cubic intermetallic TaIr in Pm-3m by SCAN => reflectivity at 589 nm 75.17 %, optical constant n at 589 nm 0.891, imaginary part of the refractive index at 589 nm 3.283, optical constant n at 193 nm 2.207, imaginary part of the refractive index at 193 nm 2.535
C4H12Br4FeN in F-43m by HSE06+D3 => ρ_calc 2.193 g/cc, avg. NN distance rNN 1.391 Å, unit cell dimension a 11.08 Å, average distance from the N site to its 4 nearest neighbors 1.489 Å
monoclinic GeH4 in C2/c by GW (G0W0@HSE06) => calculated energy band gap 3.51 eV
monoclinic Li2AgTaSeS3 in Cc by PBEsol => atomic volume 26.1 Å3/atom
monoclinic HfTiSe4 (hafnium titanium selenide) in C2 by HSE06+D3(BJ) => calculated energy band gap 0.60 eV
zircon (ZrSiO4) by SevenNet-0 (machine-learned potential) => enthalpy of formation -3.12 eV/atom [experimental value: formation enthalpy -2024 kJ/mol (298 K, NIST-JANAF thermochemical tables)]
trigonal S in P3221 by rev-vdW-DF2 (remark: doubtful: it relaxed to a cell whose proportions differ from the given one's by over 8%) => direction-averaged hole mass mh (harmonic mean) 1.540 mₑ
beta-USi2, +3% biaxial strain in the (10-10) plane by LDA => lowest optical phonon frequency at Γ (imaginary shown as negative) 175.2 cm⁻¹
hexagonal LaSF in P63/mmc by HSE12 => calculated energy band gap 3.15 eV [experimental value: LaSF (P4/nmm): band gap 2.8 eV (optical absorption edge)]
Co6PdRu in Pmm2 by PET-OMat-S (machine-learned potential) => Voigt–Reuss–Hill shear modulus 94.91 GPa, Hill-averaged Young's modulus 243.2 GPa, Poisson's ratio (Voigt–Reuss–Hill average) 0.281, polycrystalline longitudinal sound velocity 5.653 km/s, shear sound speed (polycrystalline) 3.120 km/s, Debye temperature from elastic constants 452.8 K
monoclinic Ca2ScAgS4 (calcium scandium silver sulfide) in P2/m, +2.4% uniaxial strain along [100], other dimensions held by PBEsol (remark: doubtful: the gap is so narrow that the bands may be inverted) => direction-averaged hole mass mh (harmonic mean) 0.534 mₑ
cubic K2SnCl6 in Fm-3m, -1% biaxial strain in the (001) plane by PBEsol => E_strain 0.679 meV atom⁻¹, average in-plane normal stress (+ tensile, − compressive) -0.243 GPa
Sn6TeSe in Pmm2, -1.6% biaxial strain in the (010) plane by TM => calculated energy band gap 0.00 eV
orthorhombic TiGeO4 in Cmmm, on the lattice of ZrGeO4 by PBEsol => electron effective mass m* 0.40 mₑ
monoclinic C2HgN2Se2 in P21/c, -2% uniaxial strain along [010] by HSE06+D3 => unit cell dimension a 6.109 Å, b-axis length 4.232 Å, unit cell dimension c 12.13 Å, ρ_calc 4.350 g/cc, avg. NN distance rNN 1.540 Å, shortest bond length from Se to its first coordination sphere 1.820 Å
tetragonal intermetallic MnRu3Ga4 in P4/mmm, on the lattice of MnFe3Ga4 by PBEsol => magnetic moment per atom 0.27 μB per atom